Simulation summary

Q: What does PBE+D3(BJ) give for 3R-tantalum disulphide in R3m, rhombohedral?
A: The electronic density of states near the Fermi level (within about 0.2 eV) is 0.728 states/eV per atom, the ⟨v<sub>F</sub>⟩ is 2.787 10⁵ m/s, the free-carrier plasma energy averaged over all directions is 3.040 eV, the bare in-plane plasma frequency ω<sub>p</sub>,ab is 3.695 eV, the Drude ħω_p (c-axis component) is 0.649 eV and the directionally averaged resistivity–mean free path product is 16.23 10⁻¹⁶ Ω m².
Measurements on TaS2 (P63/mmc) find a plasma energy of 2.98 eV (single crystal, in the basal plane, in-plane reflectivity).